Calculated properties

formula; space group; functional; remark; result; observed
ZnNi(CN)2; P-4m2; r2SCAN; the magnetic order is undecided; net magnetic moment 0.00 μB per atom; -
ZrCo4Al; F-43m; r2SCAN; -; "largest atomic moment 1.59 μB; magnetisation 0.80 T; size of the spin polarisation at Fermi level 51 %; lead of parallel spins over the best other order 43 meV per magnetic atom"; -
LuAuSi; P-6m2; r2SCAN; -; "density 11.41 g/cm³; energy above competing phases 19 meV/atom; cohesive energy 4.94 eV/atom; states at Fermi level 0.43 per eV per atom"; -
BiPdO2I; Cmcm; HSE06; -; net magnetic moment 0.00 μB per atom; -
CaGdTi3N5; R3m; r2SCAN; the magnetic order is undecided; "largest atomic moment 6.89 μB; magnetisation 0.72 T; size of the spin polarisation at Fermi level 1 %; lead of parallel spins over the best other order 1 meV per magnetic atom"; -
EuLuCuSe3; Cmcm; r2SCAN+rVV10; the magnetic order is undecided; "largest atomic moment 6.87 μB; magnetisation 0.60 T; lead of parallel spins over the best other order 1 meV per magnetic atom"; -
Ca2HfO4; P21/c; an optimally tuned hybrid (PBE-based); -; "tuned share of exact exchange at short range 27.9 %; spread of the Wannier function that it's tuned on 1.14 Å²"; -
spinel CdCr2Se4; Fd-3m; PBE; -; "largest atomic moment 2.86 μB; magnetisation 0.44 T; lead of parallel spins over the best other order 19 meV per magnetic atom"; saturation magnetisation 0.448 T (spinel, 4.2 K)
FeO; I-4m2; r2SCAN+U; -; density 4.83 g/cm³; FeO (wüstite, Fm-3m): density 5.7 g/cm³
HgB2C8N8; P-3m1; r2SCAN+rVV10; -; "density 2.31 g/cm³; energy above competing phases 680 meV/atom; cohesive energy 5.60 eV/atom"; -
KNa2Sb; Fm-3m; PBEsol; -; "change of the gap with temperature near 300 K at a fixed lattice -0.165 meV/K; electronic permittivity in PBEsol 8.7; static permittivity in PBEsol 17.8; mean energy of the polar phonons in PBEsol 17 meV"; -
Cu2GaTe2I; I-4m2; r2SCAN+rVV10; -; volume 27.0 Å³ per atom; -
SrCaRu4As4; Cmmm; r2SCAN; -; bulk modulus 80 GPa; -
ThNbN3; Pnma; PBE; -; net magnetic moment 0.00 μB per atom; -
RbVCl3; P63/mmc; r2SCAN+U; -; "density 3.08 g/cm³; energy above competing phases -36 meV/atom"; -
Cs3PO3Se; P21/m; r2SCAN; -; volume 26.0 Å³ per atom; -
BaZn(CO3)2; R-3c; r2SCANh; -; formation energy -2.01 eV per atom; -
Na3AgCu2O6; P-1; r2SCAN+rVV10; -; "shear modulus 37 GPa; Young's modulus 94 GPa"; -
BaY2PdO5; P4/mbm; r2SCAN; -; volume 13.9 Å³ per atom; volume 13.78 Å³/atom (diffraction)
2H-NbTe2; P63/mmc; r2SCAN+rVV10; -; net magnetic moment 0.00 μB per atom; -
Cs2Sn5Xe3S10; C2/m; r2SCAN; -; "density 4.43 g/cm³; energy above competing phases 64 meV/atom; cohesive energy 2.93 eV/atom"; -
Ca2PdAu; Amm2; r2SCAN; -; formation energy -0.79 eV per atom; -
GdRhC6; P-62m; r2SCAN; -; volume 11.8 Å³ per atom; -
V7Ni2Sb8; Cm; r2SCAN; -; "largest atomic moment 2.18 μB; magnetisation 0.08 T; size of the spin polarisation at Fermi level 14 %; lead of parallel spins over the best other order -84 meV per magnetic atom"; -